First-principles data

According to DFT-LDA, AuCuO (Cmme) (remark: doubtful: it includes the strain energy of another functional's geometry) has a formation energy of -0.2 eV per atom. According to DFT-LDA, a 2D sheet of S3Sb2 (uniaxial strain of +4.8% parallel to the shortest primitive vector) has an ionization potential of 5.8 eV. As measured, La2O3 (P-3m1) has a Debye temperature of 433 K. At the DFT (PBEsol) level, A-type La2O3 shows an elastic constant C33 of 133.9 GPa, an elastic constant C44 of 64.78 GPa, a Poisson's ratio (Hill average) of 0.341, a longitudinal speed of sound in a polycrystal of 5.190 km/s, a transverse speed of sound in a polycrystal of 2.549 km/s and an elastic Debye temperature of 338.6 K. According to HSE06@PBE, STeZn2 (P3m1) ((11-20) biaxial strain, ε_∥ = -2.25%, ε_⊥ = 0) has a calculated smallest direct gap of 1.108 eV. According to DFT (PBEsol), ThB12 (Fm-3m) has a Poisson's ratio (Hill average) of 0.156, a longitudinal speed of sound in a polycrystal of 9.687 km/s, a transverse speed of sound in a polycrystal of 6.184 km/s and an elastic Debye temperature of 999.0 K. According to DFT (PBE), Ge3N8Si3 (Pm) ((100) biaxial strain, ε_∥ = +1.5%, ε_⊥ = 0) has an energy relative to the unstrained cell of 7.537 meV/atom and a mean in-plane stress, positive in tension of 6.872 GPa. At the MACE-MPA-0 (machine-learned potential) level, ClLi4P (R-3m) ((0001) biaxial strain, ε_∥ = +2%, ε_⊥ = 0) shows an energy relative to the unstrained cell of 4.218 meV/atom and a mean in-plane stress, positive in tension of 1.688 GPa. According to GLLB-SC, Al3N4Sc (Cm) has a hole mass (harmonic mean over directions) of 2.929 m_e. According to DFT (PBEsol), InGa2Al3P6 (Pm) (+1% biaxial strain in the (010) plane) has a hole mass (harmonic mean over directions) of 0.306 m_e, an energy relative to the unstrained cell of 2.118 meV/atom and a mean in-plane stress, positive in tension of 1.665 GPa. According to MACE-MPA-0 (machine-learned potential), In3GaO6 (R3) has a formation energy of -1.8 eV per atom. According to DFT (PBEsol), Ga8PAs6Sb (Pmm2) (+2% biaxial strain in the (001) plane, other dimensions held) (remark: doubtful: the gap is so narrow that the bands may be crossed or inverted) has a calculated band gap of 0.0 eV. According to LAK, AgMg (R-3m) (remark: doubtful) has a mean Fermi velocity of 12.10 10⁵ m/s. According to DFT (PBEsol), C2HfSi (R3m) (remark: doubtful) has a hole mass (harmonic mean over directions) of 1.218 m_e. Experiment gives NaPb (I41/acd) a volume of 31.04 Å³/atom (diffraction). According to optB88-vdW, NaPb (P4/mmm) (remark: doubtful: it relaxed to a cell whose proportions differ from the given one's by over 8%) has a volume of 30 Å³ per atom. According to DFT (PBEsol), Pb3Se2Te (P-3m1) (remark: without LO-TO splitting) has a highest zone-center phonon frequency of 142 cm⁻¹. According to DFT (PBE), HfI2Sr (P-3m1) (remark: doubtful: it includes the strain energy of another functional's geometry) has a formation energy of -0.4 eV per atom. At the DFT-LDA level, Al4PAs2Sb (Pm) shows a volume of 23 Å³ per atom. At the DFT (PBE) level, Ge2N4Si (Imma) (-2% (001) biaxial strain) (remark: doubtful) shows an energy relative to the unstrained cell of 10.89 meV/atom. In experiments on unstrained KO3Ta (Pm-3m), the smallest direct gap is 4.15 eV (295 K, spectroscopic ellipsometry). According to PBE0, KO3Ta (Pm-3m) (-3% (001) biaxial strain) has a calculated smallest direct gap of 4.965 eV. At the r2SCAN meta-GGA level, TaWCr2P4 (Amm2) (+6.75% shear strain between [100] and [010]) shows a calculated band gap of 0.0 eV. At the r2SCAN meta-GGA level, NbO6RuSr2 (P4/mmm) (pressurized to 1.5 GPa) shows a density of states within about 0.2 eV of the Fermi level of 0.122 states/eV per atom, a spin polarisation near the Fermi level of -94.70 % and a largest spin moment on one atom of 0.609 μB. At the DFT-LDA level, ReRu9 (P-6m2) (+1% biaxial strain in the (0001) plane, other dimensions held) shows a mean distance to the nearest neighbour of 2.623 Å, a shortest distance from Re to its first shell of neighbours of 2.646 Å and a longest distance from Re to its first shell of neighbours of 2.706 Å. At the r2SCAN meta-GGA level, AgORb (P4/nmm) (remark: doubtful) shows a hole mass (harmonic mean over directions) of 2.540 m_e. At the DFT (PBE) level, Na2NiO4Ti (P2/m) (+0.75% (100) biaxial strain) shows a longest distance from Ti to its first shell of neighbours of 2.037 Å and a strain normal to the (100) plane of -0.546 %.